When the (061) surface of MAB phase Mo₂AlB₂ is calculated with DFT-LDA, the electron work function is 4.6 eV.
When the (001) surface of MgRhIr2AlGe in Pnma is calculated with r2SCAN meta-GGA (remark: on (001), with the saddle 0.12 eV below the gas), the H₂O dissociation barrier starting from the gas-phase molecule at the r2SCAN level is 0.00 eV.
We ran r²SCAN+rVV10 on F16 O16 P7 Ru1 Tl8 in Amm2 (remark: the magnetic order is undecided) and found that its maximum magnetic moment on an individual atom is 0.37 μB, its saturation magnetization is 0.01 T and its min(E_non-FM) − EFM is 0.0 meV per magnetic atom.
We ran HSE06 hybrid DFT on Cu2 Nb1 Rb1 S2 Se2 in P-4 and found that its calculated energy gap is 2.6 eV.
We ran r2SCAN meta-GGA on Fe1 N4 V3 in P-6m2 and found that its net magnetization is 0.0 μB/atom.
We ran r2SCAN meta-GGA on Ba2 Ca2 Cs1 H5 S4 Sr2 in I4/mmm and found that its optical dielectric constant calculated with r2SCAN is 4.00.
We ran r2SCAN meta-GGA on the (0001) surface of B1 Mg2 in P-3m1 and found that its surface energy per unit area is 0.7 J/m2.
When B6 Ca3 Ge2 O18 Si1 in P-1 is calculated with r2SCAN meta-GGA, the enthalpy of formation is -2.7 eV per atom.
We ran r2SCAN meta-GGA on S25 Ti23 in Pm (remark: the magnetic order is undecided) and found that its maximum magnetic moment on an individual atom is 0.22 μB, its saturation magnetization is 0.02 T, its magnitude of the spin polarization at the Fermi level is 26 % and its min(E_non-FM) − EFM is -0.2 meV per magnetic atom.
When Cd2 Hg1 Te3 in Cc is calculated with G0W0 with spin-orbit coupling, the calculated energy gap is 0.8 eV.
When cubic neodymium sesquioxide is calculated with HSE06 hybrid DFT (remark: 4f levels left out), the calculated energy gap is 5.2 eV. Experiment gives Nd2O3 (Ia-3) an optical gap of 4.8 eV (give or take 0.1, at an unstated temperature, by spectroscopic ellipsometry, on an epitaxial film).
We ran r2SCAN meta-GGA on Pd2Sc2Se3 in R-3m and found that its bulk modulus B0 is 92 GPa.